DFT results

WC-type MoP, +3% equibiaxial strain in (10-10) | r²SCAN | calculated band gap: 0.00 eV [lab value: unstrained MoP (P-6m2): band gap 0 eV (a metal, no gap)]
zinc-blende ZnS, (001) in-plane biaxial strain of +2.4%, no out-of-plane cell relaxation | HSE06@PBE | calculated band gap: 3.12 eV [lab value: unstrained ZnS (cubic, F-43m): band gap 3.68 eV (298 K)]
fluorite-type PtSn2 | LDA | density of states within about 0.2 eV of the Fermi level: 0.342 states/eV per atom | mean Fermi velocity: 8.877 10⁵ m/s
Nb1 Si2 [P6_422], constrained to the CrSi2 lattice | PBEsol | mean distance to the nearest neighbour: 2.444 Å | mean distance from the Nb site to its 10 nearest neighbours: 2.498 Å